Simulation summary

We ran r2SCAN+rVV10 on trigonal Br18 Cs1 Er1 Nb6 (P-31c) and found that its shortest Nb–Br bond length is 2.59 angstrom, its shortest Er–Br bond length is 2.78 angstrom and its shortest Cs–Br bond length is 3.93 angstrom. When tetragonal Au1 Cu1 Pd2 (P4/mmm) is calculated with HSE06 hybrid DFT, the calculated band gap Eg is 0.00 eV. We ran HSE06 hybrid DFT on orthorhombic Cr1 Fe1 Zr1 (Amm2) and found that its calculated band gap Eg is 0.00 eV. We ran r2SCAN meta-GGA on monoclinic In1 K1 O8 S2 (C2/m) and found that its calculated band gap Eg is 4.81 eV. When Y2ScPd2 (P4/mbm) is calculated with r2SCAN meta-GGA, the optical absorption per unit volume of a small spherical particle in water between 400 and 700 nm is 24 μm²/μm³ and the optical absorption per unit volume of a small spherical particle in water between 700 and 1350 nm is 5.5 μm²/μm³. When tetragonal As2 Zr1 (P4/nmm) is calculated with r2SCAN meta-GGA, the Re εr at 633 nm wavelength is 6.8 and the ε2 at 633 nm is 27. When orthorhombic Al1 In5 Y6 (Cmmm) is calculated with r2SCAN meta-GGA, the resistivity–mean free path product along the worst axis is 23.9 ×10⁻¹⁶ Ω m². We ran r2SCAN shifted to the HSE06 gap on Sn3B4O9 (P21/c) and found that its long-wavelength refractive index is 1.91, its electronic dielectric constant is 3.66, its n(589 nm) is 1.97, its birefringence in the long-wavelength limit is 0.017, its birefringence at 589 nm is 0.023 and its Abbe number Vd is 22. When hexagonal B1 Ni4 Sc1 (P6/mmm) is calculated with r2SCAN meta-GGA, the shear modulus is 85.2 GPa, the elastic modulus is 222 GPa, the Poisson coefficient is 0.30, the crystal density is 7.03 g cm⁻³, the bulk modulus B is 187 GPa and the A^U is 0.05. We ran r2SCAN meta-GGA on La2Ru2Zn15 (R-3m) and found that its electronic DOS at the Fermi energy is 0.28 per eV per atom. When C4H6CuO5 (Pmn21) is calculated with r2SCAN+rVV10, the electron effective mass parallel to the layers is 5.3 m0, the DOS effective mass md* of the conduction band is 8.5 m0, the effective density of states for electrons at room temperature is 6.2e+20 cm^-3, the E(next same-spin CB) − E(lowest CB) is 0.00 eV, the exchange splitting between the conduction band minima of the two spin channels is 2.45 eV and the hole effective mass is 16 m0. We ran r2SCAN meta-GGA on hexagonal Cu1 Mg3 Pt2 Y3 (P-62m) and found that its heat of formation is -0.75 eV/atom. When tetragonal Co8 W1 (I4/mmm) is calculated with r2SCAN meta-GGA, the electronic DOS at the Fermi energy is 0.99 per eV per atom. When V2NiPt3 (Cmmm) is calculated with r2SCAN meta-GGA, the ⟨V_Bader⟩(V) is 9.5 Å3, the ⟨V_Bader⟩(Ni) is 11.0 Å3 and the ⟨V_Bader⟩(Pt) is 17.9 Å3. When monoclinic C8H2O4F4·2H2O (P2_1/c) is calculated with r2SCAN+rVV10, the volume is 9.5 Å³/atom. Measurements on C8H2O4F4·2H2O (P21/c) find a volume of 10.53 Å³/atom (293 K, diffraction). We ran r2SCAN+rVV10 shifted to the HSE06 gap on CuCd3Br8 (C2/m) and found that its long-wavelength refractive index is 2.04, its electronic dielectric constant is 4.14, its n(589 nm) is 2.25, its birefringence in the long-wavelength limit is 0.156, its birefringence at 589 nm is 0.235 and its direct optical absorption onset E_onset at 1 μm⁻¹ is 2.17 eV.